| Formula | Space group | System | Functional | Remark | Result | measured |
|---|---|---|---|---|---|---|
| CdAl2SnO6 | P-3m1 | - | MACE-MPA-0+D3(BJ) (machine-learned potential) | - | c44 65.49 GPa; Poisson's ratio (Hill) 0.315 | - |
| lonsdaleite Ge | - | - | GFN1-xTB (tight binding) | - | c44 27.24 GPa; Poisson's ratio (Hill) 0.307; Vickers hardness (empirical model) 4.676 GPa; polycrystalline longitudinal elastic wave velocity v_l 4.736 km s⁻¹; aggregate shear-wave velocity V_S 2.500 km s⁻¹; Θ_D (elastic) 287.1 K | Ge (Fd-3m): Poisson's ratio 0.278 (close to -s12/s11, cube-axis value), Vickers hardness 7.5 GPa (single crystal, 300 K), longitudinal speed of sound 5400 m/s, or 5.4 km/s (low frequency); Ge (cubic, Fd-3m): transverse speed of sound 3.2 km/s; Ge (diamond, Fd-3m): Debye temperature 378 K |
| ordered ZnSe0.5Te0.5 | P3m1 | - | Stillinger-Weber (force field) | - | c44 28.31 GPa; Poisson's ratio (Hill) 0.316; polycrystalline longitudinal elastic wave velocity v_l 4.722 km s⁻¹; aggregate shear-wave velocity V_S 2.448 km s⁻¹; Θ_D (elastic) 276.7 K | - |
| NiO | R-3m | - | PBEsol | - | c44 104.0 GPa; largest on-site spin moment 1.264 Bohr magnetons; Poisson's ratio (Hill) 0.346; polycrystalline longitudinal elastic wave velocity v_l 6.788 km s⁻¹; aggregate shear-wave velocity V_S 3.297 km s⁻¹; Θ_D (elastic) 535.5 K | ordered moment 1.8 μB (NaCl type, rhombohedrally distorted, for Ni), Poisson's ratio 0.28 (single crystal, 298 K, Voigt-Reuss-Hill average of measured pseudocubic elastic constants), longitudinal speed of sound 6.58 km/s (trigonal, single crystal, 296 K, Hill average from single-crystal constants, ultrasonic pulse), transverse speed of sound 3.614 km/s (trigonal, single crystal, 300 K, Hill average from single-crystal constants, ultrasonic pulse), Debye temperature 571.8 K (trigonal, single crystal, 300 K, from elastic constants, ultrasonic pulse) |
| hexagonal InN | - | - | r2SCAN+D3(BJ) | - | c44 50.80 GPa; Poisson's ratio (Hill) 0.325; Vickers hardness (empirical model) 8.541 GPa; polycrystalline longitudinal elastic wave velocity v_l 5.621 km s⁻¹; aggregate shear-wave velocity V_S 2.863 km s⁻¹; Θ_D (elastic) 383.1 K | Vickers hardness 11.2 GPa, Debye temperature 660 K (calorimetric, fit over narrow temperature range, heat capacity Debye fit); InN (P63mc): C44 55 GPa (film, grazing-incidence inelastic x-ray scattering) |
| delta-NTi | - | - | PBE | - | c44 162.4 GPa; Poisson's ratio (Hill) 0.227; polycrystalline longitudinal elastic wave velocity v_l 9.891 km s⁻¹; aggregate shear-wave velocity V_S 5.878 km s⁻¹; Θ_D (elastic) 912.0 K | C44 163 GPa (cubic), Poisson's ratio 0.19 (cubic), longitudinal speed of sound 9.4 km/s (Brillouin scattering), transverse speed of sound 5.72 km/s (Brillouin scattering), Debye temperature 636 K (B1, calorimetric, computed per mole of metal atoms only, low-temperature specific heat) |
| ordered InGa0.5Al0.5O3 | R3 | - | MACE-MPA-0+D3(BJ) (machine-learned potential) | - | c44 77.72 GPa; Poisson's ratio (Hill) 0.291; polycrystalline longitudinal elastic wave velocity v_l 6.637 km s⁻¹; aggregate shear-wave velocity V_S 3.603 km s⁻¹; Θ_D (elastic) 541.8 K | - |
| ordered In0.5Al0.5P0.5Sb0.5 | P3m1 | - | PET-OMat-S (machine-learned potential) | - | c44 19.41 GPa | - |
| CoAg2Al3 | P3m1 | - | EAM (force field) | doubtful: it relaxed to a cell whose proportions differ from the given one's by over 8% | c44 24.79 GPa; Poisson's ratio (Hill) 0.350; polycrystalline longitudinal elastic wave velocity v_l 4.877 km s⁻¹; aggregate shear-wave velocity V_S 2.343 km s⁻¹; Θ_D (elastic) 312.2 K | - |
| As5O9Rb3 | P31m | - | MACE-MPA-0 (machine-learned potential) | - | c44 4.17 GPa; Poisson's ratio (Hill) 0.363 | - |
| ordered Hg0.5Zn0.5Te | P63mc | - | Stillinger-Weber (force field) | - | c44 13.70 GPa; Poisson's ratio (Hill) 0.341; polycrystalline longitudinal elastic wave velocity v_l 3.179 km s⁻¹; aggregate shear-wave velocity V_S 1.562 km s⁻¹; Θ_D (elastic) 166.4 K | - |
| Ba2BiO6V | P4/mmm | - | PET-OMat-S (machine-learned potential) | - | c44 57.40 GPa | - |
| CsPbI3 | Pm-3m | on the lattice of CsPbBr3 | r2SCAN+D3(BJ) | - | c44 5.41 GPa; Poisson's ratio (Hill) 0.343 | - |
| C2N3V5 | R-3m | - | PET-OMat-S (machine-learned potential) | - | c44 175.8 GPa | - |
| BePS4Y3 | P-43m | - | PBE | - | c44 43.84 GPa | - |
| ordered Sn0.25Si0.75 | R3m | in the unit cell of GeSi3 | SevenNet-0 (machine-learned potential) | - | c44 28.69 GPa | - |